Simulation summary

Within HSE06 + SOC, holes in K2B2S7 [C2/c] is found to have a largest ratio of power factor to scattering time at 300 K of 5.2 ×10¹⁰ W/(m K² s), a largest ratio of power factor to scattering time at 600 K of 8.2 ×10¹⁰ W/(m K² s) and a largest ratio of power factor to scattering time at 900 K of 9.4 ×10¹⁰ W/(m K² s). Within r²SCAN, La$_2$OSeF$_2$ [P6$_3$/m] (absolute temperature 300 K) is found to have a median group velocity of heat-carrying phonons along the direction of highest thermal conductivity of 1.7 km s⁻¹ and a median lifetime of the phonons responsible for heat conduction along the easiest heat-flow direction of 8.6 ps. Within r²SCAN, K$_2$NdP$_5$O$_{15}$ [Cc] (remark: signs depend on the cell's orientation) is found to have a piezoelectric strain coefficient d$_{31}$ of -1.6 pC/N, a piezoelectric strain coefficient d$_{32}$ of 2.1 pC/N, a piezoelectric strain coefficient d$_{33}$ of 0.5 pC/N and a piezoelectric strain coefficient d$_{35}$ of 1.0 pC/N. NbFeRuAl [F-43m] was studied in r²SCAN, where its single-axis rms displacement u$_{rms}$ (Nb, 298 K) equals 0.051 angstrom, its single-axis rms displacement u$_{rms}$ (Fe, 298 K) equals 0.057 angstrom, its single-axis rms displacement u$_{rms}$ (Ru, 298 K) equals 0.051 angstrom and its single-axis rms displacement u$_{rms}$ (Al, 298 K) equals 0.063 angstrom. Al$_2$Se$_3$ (aluminum selenide) [Cc] was studied in r²SCAN, where its centre wavenumber of the strongest Raman band equals 153 1/cm, its percentage contribution of the strongest mode to the total integrated Raman intensity equals 46, its Raman efficiency dS/dΩ of the most intense line equals 920 ×10⁻⁹ per cm per sr, its Raman scattering efficiency integrated over the whole spectrum equals 2000 ×10⁻⁹ per cm per sr and its mean ε$_∞$ equals 5.34. YAg3S3 [R-3] was studied in r²SCAN, where its ω$_{max}$ equals 310 1/cm, its first moment of the normalized phonon density of states equals 140 1/cm, its Debye temperature from the first moment of the phonon density of states equals 269 K, its largest phonon DOS gap equals 36 1/cm, its zero-point vibrational energy equals 26.1 meV/atom and its specific heat c$_v$ at 298 K equals 0.326 J g⁻¹ K⁻¹. Na3FeF6 [P21/c] was studied in r2SCAN+U, where its volume equals 12 Å³/atom. Experiment gives Na3FeF6 (P21) a volume of 12.60 Å³/atom (diffraction). Within r2SCAN+rVV10 and r2SCAN, Ga$_4$GeSb$_2$Se [I$\bar{4}$2m] is found to have an elastic stiffness constant C$_{11}$ of 89.5 GPa, an elastic stiffness constant C$_{12}$ of 42.8 GPa, an elastic stiffness constant C$_{13}$ of 41.3 GPa, an elastic stiffness constant C$_{33}$ of 91.0 GPa, an elastic stiffness constant C$_{44}$ of 43.6 GPa and an elastic stiffness constant C$_{66}$ of 45.2 GPa. Within r²SCAN, BaP8 [P-1] (at 600 K) is found to have an a-axis phonon thermal conductivity κ$_{ph}$ of 1.5 W/m·K, a κ$_L$,b of 1.6 W/m·K and a κ$_L$ along c of 1.9 W/m·K. Within r²SCAN, ZrCoSn [P$\bar{6}$2m] is found to have a mean on-site force constant Φ$_{ii}$ of Zr of 144 N/m, a mean on-site force constant Φ$_{ii}$ of Co of 128 N/m and a mean on-site force constant Φ$_{ii}$ of Sn of 175 N/m. Hf$_3$Te$_2$ [I4/mmm] was studied in r2SCAN+rVV10, where its percent change in lattice parameter a per 1% change in volume equals 0.13 and its Δc/c (%) per 1% ΔV/V equals 0.74. Within r²SCAN, Sc2Se3 [Fddd] is found to have a phonon contribution to the Helmholtz free energy (T = 50 K) of 30 meV/atom, a phonon contribution to the Helmholtz free energy (T = 100 K) of 26 meV/atom, a phonon contribution to the Helmholtz free energy (T = 200 K) of 8 meV/atom, a phonon contribution to the Helmholtz free energy (T = 298 K) of -22 meV/atom, a phonon contribution to the Helmholtz free energy (T = 600 K) of -157 meV/atom and a phonon contribution to the Helmholtz free energy (T = 1000 K) of -394 meV/atom.